Simulation summary

Ag6Mo10O33 (P-1) by HSE (remark: it relaxed far from the starting structure) => computed direct band gap 3.56 eV
InSmBa2Se5 (Cmc21, No. 36) by HSE06+D3 (remark: 4f levels left out) => computed direct band gap 1.99 eV
NaClO3 (P213, No. 198) by LDA => computed direct band gap 5.52 eV
La2O2(SO4) (C2/c) by B3LYP => computed direct band gap 7.17 eV; vs experimental value: band gap = 5.3 eV (monoclinic)
cubic Rb2TeBr6 by HSEsol => computed direct band gap 2.79 eV
cubic perovskite MnTlCl3 by B3LYP => computed direct band gap 5.41 eV
LaOBr (P4/nmm, No. 129), structure relaxed at the r²SCAN level by CAM-B3LYP => computed direct band gap 8.38 eV; vs experimental value: optical gap = 5.35 eV (powder, diffuse reflectance edge)
AuTeI (P21/c) by B3LYP (remark: it relaxed far from the starting structure) => computed direct band gap 2.08 eV; vs experimental value: optical gap = 0.9 eV (approximate value, spectral reflectance)
GaInO3 II by HSE => computed direct band gap 3.53 eV; vs experimental value: GaInO3 (β-Ga2O3 type, C2/m): band gap = 3.3 eV (approximate)
SnGa4Se7 (Pc, No. 7) by PBE0 => computed direct band gap 3.29 eV; vs experimental value: band gap = 2.55 eV
CdNa2Ge2S6 (Cc, No. 9), structure relaxed at the r²SCAN level by PBE0 => computed direct band gap 4.12 eV
zinc-blende CdTe (F-43m), on the r2SCAN+rVV10 structure by HSE => computed direct band gap 1.57 eV; vs experimental value: band gap = 1.44 eV
bowieite (Rh2S3) by HSEsol => computed direct band gap 1.15 eV; vs experimental value: band gap = 0.8 eV (orthorhombic, thermal gap)
tetragonal KN3 by HSE => computed direct band gap 5.52 eV
cubic SiP2O7 (Pa-3, No. 205) by RPBE => computed direct band gap 5.20 eV
AgVO8I2 (Pccn, No. 56) by PBE+U => computed direct band gap 1.38 eV